First-principles data

[Stillinger-Weber (force field)] monoclinic Zn₂HgCd₃S₆ [Cm, #8] (remark: without LO-TO splitting): highest phonon wavenumber at q = 0 (without LO–TO splitting) = 434 1/cm
[PBE0@PBE] orthorhombic Hf₂YLaO₇ [Imma, #74], -0.5% biaxial strain in the (100) plane: theoretical energy band gap = 6.24 eV
[DFT (PBEsol)] B2 MnZn [Pm-3m]: magnetic moment = 0.00 μB/atom
[DFT (r2SCAN)] tetragonal Cr₂Cu₂PAs [P4mm, #99]: density of states N(E) averaged over approximately EF ± 0.2 eV = 0.295 states/eV per atom, spin polarisation in the vicinity of the Fermi level = -3.40 %, maximum spin magnetic moment on a single atom = 3.118 μ_B
[DFT (PBE)] cubic caesium sulphide [Fm-3m, #225]: calculated density = 3.551 g/cc, average nearest-neighbor distance ⟨dNN⟩ = 3.563 Å, unit cell dimension a = 8.228 Å, mean distance between the cesium site and the 4 closest atoms = 3.563 Å [measured: Cs2S (Pnma): density = 4.19 g/cm³ (direct density measurement)]
[DFT (PBEsol)] orthorhombic MoW₂Si₆ [C222, #21]: lowest zone-center optical phonon frequency (negative if imaginary) = 155.6 1/cm
[PBE0@PBE] monoclinic zirconium(IV) chloride [P2/c, #13], -1.5% uniaxial strain along [010]: theoretical minimum direct band gap = 5.912 eV
[DFT (PBEsol)] rhombohedral Ge₃Si [R3m, #160], -1.5% biaxial strain in the (0001) plane: unit cell dimension a = 3.903 Å, unit-cell parameter c = 19.52 Å, calculated density = 4.759 g/cc, average nearest-neighbor distance ⟨dNN⟩ = 2.397 Å, shortest Si–X distance (X in the first shell) = 2.391 Å, maximum first-shell bond length around silicon = 2.394 Å
[PBE+U] tetragonal EuGe₂P₂ [P4₂mc, #105]: volume = 23.7 Å^3/atom
[HSE06@PBE] SnSb₂S₂Te₂, two-dimensional (2D) nanosheet, +1% biaxial strain in its plane: theoretical energy band gap = 0.61 eV
[DFT (PBEsol)] matlockite-type SrFI: calculated density = 4.946 g/cc, average nearest-neighbor distance ⟨dNN⟩ = 2.790 Å, unit cell dimension a = 4.211 Å, unit-cell parameter c = 8.842 Å, mean distance between the iodine site and the 13 closest atoms = 3.770 Å [measured: a = 4.253, c = 8.833 Å (PbFCl type)]
[GFN1-xTB (tight binding)] trigonal GaIn₃N₄ [P3m1, #156], -1.6% uniaxial strain along [0001]: strain energy = 1.515 meV/atom, uniaxial normal stress (compression negative) = -1.874 GPa
[PET-OMAD-S+D3(BJ) (machine-learned potential)] orthorhombic hafnium dioxide [Pbca, #61]: volume = 12.7 Å^3/atom [measured: volume = 11.04 Å³/atom (diffraction)]
[DFT (PBEsol)] monoclinic BiSbS₃ [C2, #5], +1% biaxial strain in the (001) plane: average electron effective mass = 0.32 mₑ
[DFT (PBE)] KGeAsCl2 [P-6m2]: formation enthalpy = -0.73 eV per atom
[DFT (PBE)] monoclinic ZnMg₅O₆ [P2/m, #10], -1.2% uniaxial strain along [001]: εs = 12.4